Calculated properties

When Cs2PdBr4 (#123) is calculated with HSE06 hybrid DFT, the calculated band gap E_g is 2.9 eV. We ran DFT (PBE) on dolomite-type SrSn(BO3)2 (#148) and found that its formation energy is -2.4 eV atom⁻¹. When CoCl2 (#227) is calculated with r²SCAN+U, the formation energy is -1.1 eV atom⁻¹. When CoCl2 (R-3m) is measured, the formation enthalpy is -1.08 eV/atom (298 K, assessed thermochemical data). We ran r2SCAN meta-GGA on Pb2TiVO6 (I4mm) and found that its net magnetic moment μ is 0.0 μB per atom. We ran DFT (PBE) on ZnMnO3 (R3c) and found that its largest atom-resolved magnetic moment is 2.32 Bohr magnetons, its J_s is 0.00 T and its energy advantage of parallel spin alignment over the best alternative arrangement is -17 meV per magnetic atom. We ran DFT (PBEsol) on CuZn2GaTe4 (#121) and found that its net magnetic moment μ is 0.0 μB per atom. When FeBr3 (#1) is calculated with DFT (PBE), the calculated band gap E_g is 0.4 eV. When Ra2PbPoO6 (#12) is calculated with HSE06 hybrid DFT, the calculated smallest direct band-gap energy E_g,dir is 1.98 eV, the mass per unit volume is 9.60 g/cm3 and the energy relative to competing phases is -12 meV per atom. We ran r2SCAN meta-GGA on LiTbPd6 (#225) and found that its formation energy is -0.5 eV atom⁻¹. We ran r²SCAN+rVV10 on Bi2I3Cl3 (#43) and found that its net magnetic moment μ is 0.0 μB per atom. When ScAl(OH)6 (#4) is calculated with DD-r²SCANH, the lowest direct band-to-band transition energy minus band gap in DD-r2SCANH is 0.04 eV. We ran r2SCAN meta-GGA on Ba2Zr3Ti2O9 (#123) and found that its largest atom-resolved magnetic moment is 0.52 Bohr magnetons, its J_s is 0.00 T and its Fermi-level spin polarization magnitude is 0.0 %. We ran an optimally tuned hybrid with spin-orbit coupling on Na2HgO2 (#139) and found that its calculated band gap E_g is 3.8 eV. We ran r²SCAN+rVV10 on HfZrCl8 (#3) and found that its formation energy is -2.2 eV atom⁻¹. When BaSiN2 (Cmce) is calculated with r²SCAN+rVV10, the calculated band gap E_g is 3.4 eV. Experiment gives it a band gap of 4.1 eV (powder, diffuse reflectance). When MgTi2Rh4Pd5 (P4/mmm) is calculated with r2SCAN meta-GGA, the net magnetic moment μ is 0.0 μB per atom. We ran r2SCAN meta-GGA on LiNiSi2 (#63) and found that its formation energy is -0.4 eV atom⁻¹. When CsPbBiBr6 (#11) is calculated with HSE06 hybrid DFT, the calculated smallest direct band-gap energy E_g,dir is 3.54 eV. We ran r2SCAN meta-GGA on CrZnAl2 (#139) (non-spin-polarized) and found that its formation energy is 0.0 eV atom⁻¹. We ran r2SCAN meta-GGA on Ba2TiO4 (#40) and found that its mass per unit volume is 5.00 g/cm3 and its cohesive energy is 6.10 eV atom⁻¹. Experiment gives Ba2TiO4 (P21/c) a density of 5.3 g/cm³ (pycnometric). When Cs2CrO4 (#12) is calculated with DFT (PBE), the volume per atom is 23 Å³ per atom. In the lab, Cs2CrO4 (Pnma) shows a volume of 20.71 Å³/atom (diffraction). We ran DFT (PBE) on PrRu3Si2 (P6/mmm) and found that its formation energy is -0.6 eV atom⁻¹. When YB6 (#221) is calculated with DFT (PBE), the G is 77.9 GPa and the Young's modulus of elasticity is 203 GPa. Experiment gives it a Young's modulus of 383 GPa. We ran PBEsol+DMFT at 600 K, paramagnetic on BaMn2N2 (#139) (double counting: following, kelvin: 600) and found that its E_g (DMFT, paramagnetic) is 0.7 eV, its largest long-lived local moment along one axis in paramagnetic DMFT is 4.3 Bohr magnetons and its maximum instantaneous local moment along a single axis (DMFT) is 4.41 Bohr magnetons.